Q: What does HSE06+D3(BJ) give for C18H14O2Se2 (P-1) (ε_biax = +0.75% in the (010) plane)?
A: The calculated band gap is 1.18 eV.

Task: estimate the HSE06 hybrid DFT result for Rb2LiCrH6 (P-3m1).
Answer: calculated band gap 4.79 eV

Q: What does PET-OMat-S (machine-learned potential) give for Zr2CoSb (P2_1/m)?
A: The incompressibility is 114 GPa.

Q: What does HSE06 hybrid DFT give for SbIn3S4Te2 (Cm) (+1.6% uniaxial strain along [001])?
A: The mean atomic volume is 33.4 Å³ per atom.

Q: What does r2SCAN+D4 give for C6H3F3 (C2/c) (at a pressure of 1.5 GPa) (remark: doubtful)?
A: The hole effective mass mh* harmonically averaged over directions is 3.735 m0.

Q: What does r2SCANh give for RbGdS2 (P6_3/mmc)?
A: The net magnetic moment μ is 1.75 μB/atom.

Q: What does BEEF-vdW give for TaPt2Ni (I4/mmm) (+3% [001] uniaxial strain)?
A: The calculated band gap is 0.00 eV.

Q: What does HSE06 hybrid DFT give for TiNiCu4Al2 (Pmmm) (+2% biaxial strain in the (010) plane)?
A: The mean atomic volume is 13.2 Å³ per atom.

Q: What does MS2 give for Zr4CrN5 (R-3m)?
A: The net magnetic moment μ is 0.23 μB/atom.

Q: What does HSE06+D3(BJ) give for HfZrSe2Te2 (C2/m)?
A: The ΔHf is -1.26 eV/atom.

Q: What does PBEsol+DMFT give for CoNi4Ag3 (P4mm) (ε_biax = -1.5% in the (100) plane)?
A: The calculated band gap is 0.00 eV.

Task: estimate the r2SCAN meta-GGA result for Tl2CdPbS4 (I-42m).
Answer: lattice constant a 7.877 Å, unit-cell edge length c 6.837 Å, crystal density 6.706 g/cm3 and average nearest-neighbor distance 2.739 Å

Q: What does r2SCAN+D3(BJ) give for β-O (R-3m)?
A: The crystal density is 1.630 g/cm3.
Experiment gives it a density of 1.495 g/cm³ (β, crystallographic).

Task: estimate the PBEsol0 result for C4Cl3CoO4Si (R3) (at a pressure of 3 GPa).
Answer: calculated band gap 6.02 eV

Q: What does MS1 give for Bi2O3 (P31c) (-3.6% biaxial strain in the (0001) plane)?
A: The calculated band gap is 1.50 eV.
Experiment gives unstrained Bi2O3 (tetragonal) a band gap of 2.78 eV.

Q: What does MACE-MPA-0 (machine-learned potential) give for lanthanum ferrite (Imma)?
A: The mean atomic volume is 12.6 Å³ per atom.
Measurements on LaFeO3 (Pnma) find a volume of 12.14 Å³/atom (275 K, diffraction).

Q: What does DFT-LDA give for CrFe2Si3 (Cmmm) (remark: doubtful: it relaxed to a cell whose proportions differ from the given one's by over 8%)?
A: The lowest optical phonon frequency at Γ (imaginary shown as negative) is -137.4 cm^-1.

Task: estimate the DFT-LDA result for AgTlO2 (R-3m) (ε_biax = +2.4% in the (11-20) plane).
Answer: D(E) averaged from about 0.2 eV below to about 0.2 eV above EF 0.233 states/eV per atom, average Fermi velocity 2.401 10⁵ m/s, strain energy Es 10.64 meV/atom and mean in-plane stress σ∥ (positive = tensile) 4.508 GPa

Task: estimate the SevenNet-0 (machine-learned potential) result for CoPt4Ni3 (I4/mmm).
Answer: ΔHf -0.09 eV/atom

Task: estimate the r2SCAN meta-GGA result for AgCu (P21/m) (+1.5% uniaxial strain along [001]).
Answer: mean atomic volume 14.5 Å³ per atom

Task: estimate the HSE06 hybrid DFT result for Cd2Sn2AsSb3 (C2) (ε_biax = -1.5% in the (100) plane).
Answer: calculated direct gap Eg,dir 0.199 eV

Task: estimate the DFT (PBEsol) result for Mn7Ni (Pmmm) (remark: doubtful).
Answer: mean atomic volume 10.5 Å³ per atom

Q: What does HSE03 give for a two-dimensional (2D) nanosheet of PbFBr?
A: The calculated direct gap Eg,dir is 4.309 eV and the hole effective mass mh* harmonically averaged over directions is 0.898 m0.

Q: What does PBEsol+DMFT give for ZrNbFe2P2 (Pmn2_1) (strained +4.5% in shear between [001] and [010])?
A: The largest local d moment surviving at long times in the paramagnet is 0.245 Bohr magnetons, the max. instantaneous d moment is 1.716 Bohr magnetons and the quasiparticle mass enhancement is 1.303.

Q: What does r2SCAN meta-GGA give for 4H-SiC (P63mc) (+2.4% shear strain between [1-100] and [0001])?
A: The hole effective mass mh* harmonically averaged over directions is 0.631 m0, the strain energy Es is 3.210 meV/atom and the shearing stress is 4.147 GPa.
Experimentally, unstrained SiC (4H, P63mc) has a hole mass of 1 m_e (density-of-states).

Task: estimate the N12 result for Cd4SnSTe2Se2 (C2/m).
Answer: D(E) averaged from about 0.2 eV below to about 0.2 eV above EF 0.141 states/eV per atom

Task: estimate the r2SCAN meta-GGA result for Sr3Fe2O4F2 (I4/mmm).
Answer: mean atomic volume 13.9 Å³ per atom

Task: estimate the MACE-MPA-0 (machine-learned potential) result for Ta2VRu3 (P63/mmc).
Answer: lowest optical phonon frequency at Γ (imaginary shown as negative) -58.99 cm^-1

Q: What does HSE06 hybrid DFT give for Cs2PbTe2 (Ibam)?
A: The mean atomic volume is 51.9 Å³ per atom.

Task: estimate the r2SCAN meta-GGA result for Cr3Ni2 (P4/mmm) (remark: doubtful).
Answer: aggregate compressional wave velocity VP 6.175 km s⁻¹, polycrystalline transverse sound velocity 3.530 km s⁻¹ and Debye temperature derived from elastic moduli 503.9 K

Task: estimate the DFT-LDA result for TiNi5 (Cmmm) (ε_biax = -0.75% in the (001) plane).
Answer: calculated band gap 0.00 eV

Task: estimate the RPA@r2SCAN result for Nb2AuAl3 (R-3m).
Answer: ΔHf -0.45 eV/atom